DFT results

With DFT (r2SCAN), we obtain for ordered Si0.5Ge0.5 (Imm2) (under uniaxial strain of -0.8% in the [100] direction) a calculated Eg^dir of 0.595 eV.
With DFT-PBEsol, we obtain for orthorhombic ZnGeN2 (Pna21) (+2% biaxial strain in the (001) plane) a calculated Eg^dir of 1.498 eV. Measurements on unstrained ZnGeN2 (orthorhombic, Pna21) find a band gap of 3.3 eV.
Calculations on Sc2GaAlO6 (P-6m2) (under uniaxial strain of -0.75% in the [1-100] direction) with DFT (r2SCAN) yield a calculated Eg^dir of 4.041 eV.
With revPBE, we obtain for BaSrTi2O6 (Fm-3m) a calculated Eg^dir of 1.867 eV. When BaSrTi2O6 (alloy, Pm-3m) is measured, the smallest direct gap is 3.96 eV (film, optical transmittance).